- phi-AgIn2 (I4/mcm), (101) surface, 6.7 Å film: PW91 (remark: doubtful: it includes the strain energy of another functional's geometry) surface energy 0.46 J/m²
- Si2CGe (P63mc), neutral silicon vacancy (3-fold site), 32-atom supercell: GFN1-xTB (tight binding) density of states within about 0.4 eV of the Fermi level 0.189 states/eV per atom
- Nb2Mo3 (C2/m), (100) surface, 13.0 Å film: optB88-vdW (remark: doubtful: it includes the strain energy of another functional's geometry) surface energy 3.02 J/m²
- ordered Sn0.5Si0.5O2(100) slab (P-421m), 8.9 Å thick layer: PBEsol mean distance to the nearest neighbour 1.769 Å, distance between the film's outermost nuclei 8.746 Å, shortest distance between two atoms 1.643 Å
- TiTa2Nb2N5 (C2/m): PBEsol lattice constant a 9.764 Å, lattice constant b 4.317 Å, lattice constant c 6.873 Å, density 10.73 g/cm³, mean distance to the nearest neighbour 2.126 Å, β of the conventional cell 134.7 °
- Ta3Ti(010) slab (Cmmm), 4.7 Å thick layer: LDA density of states within about 0.2 eV of the Fermi level 1.788 states/eV per atom
- wurtzite boron nitride(11-20) slab, 3.8 Å thick layer: PET-OMat-S (machine-learned potential) surface energy 2.52 J/m²
- ordered Mg0.5Cd0.5In0.5Ga1.5O4 (R3m), neutral gallium vacancy, 28-atom supercell: PBEsol net spin moment of the cell 3.001 μB, largest spin moment on one atom 0.548 μB
- α-zirconium monosilicide, neutral zirconium vacancy, 32-atom supercell: PBEsol density of states within about 0.4 eV of the Fermi level 0.400 states/eV per atom
- InAl2P2As(11-20) slab (P3m1), 8.0 Å thick layer: MACE-MPA-0 (machine-learned potential) surface energy 0.62 J/m²
- Sc3AlN4 (C2/m), neutral Al-on-Sc antisite (site 2 of 2), 32-atom cell, from the pure elements: PBE defect formation energy 1.88 eV
- LiCu2P2 (I4/mmm): PBEsol density of states within about 0.4 eV of the Fermi level 0.202 states/eV per atom
- sodium iron arsenide, (100) thin film, thickness: approx. 14 Å, indexing: ordered cell: r2SCAN+rVV10 (remark: doubtful: the cells may be in different spin or electronic states, so their differences needn't come from the stated change) work function 3.34 eV
- ordered Cd0.6Zn0.4O (R-3m), neutral cadmium vacancy (site 1 of 2), 30-atom supercell: vdW-DF-cx density of states within about 0.4 eV of the Fermi level 0.350 states/eV per atom
- ordered Hf0.25Zr0.5Ti0.25O2 (I-4), neutral zirconium vacancy (4-fold site), 24-atom supercell: PBEsol mean outward shift of the defect site's first shell of neighbours 0.302 Å, largest shift of a host atom 0.822 Å
- gallium phosphide (P3m1), mercury substituting for gallium, 1/18 substitution: LDA (remark: doubtful: it includes the strain energy of another functional's geometry) substitution energy 1.66 eV
- Cs4IrPtF12 (P-3m1): PBE computed widest gap near the Fermi level 1.391 eV, computed gap between filled and empty levels 0.088 eV
- CrAlO2Cl2 (Pmm2), nitrogen substituting for oxygen (site 2 of 2), doped with 25% nitrogen: PBE0 (remark: doubtful) computed widest gap near the Fermi level 2.212 eV
- 2H-molybdenum ditelluride, isolated sheet, 1L: LDA hole mass (harmonic mean over directions) 0.701 m_e
- VSnS4 (C2/m), isolated sheet, 2L: HSE06 net moment 0.17 μB per atom
- Cu3Au-type MnPt3(111) slab, 4.4 Å thick layer: LDA mean distance to the nearest neighbour 2.666 Å, distance between the film's outermost nuclei 2.202 Å, shortest distance between two atoms 2.662 Å
- ordered Zr0.5Ti0.5O2 (I-4m2): MACE-MPA-0 (machine-learned potential) volume 13.4 Å³ per atom
- zinc-blende magnesium selenide: HSE06@PBE computed widest gap near the Fermi level 3.561 eV, computed gap between filled and empty levels 3.561 eV [lab value: band gap 4.0 eV (zincblende)]
- ilmenite-type sodium bismuthate, cadmium substituting for sodium, 1/6 substitution: r2SCAN (remark: doubtful) computed widest gap near the Fermi level 0.983 eV [lab value: undoped NaBiO3 (R-3): band gap 2.6 eV]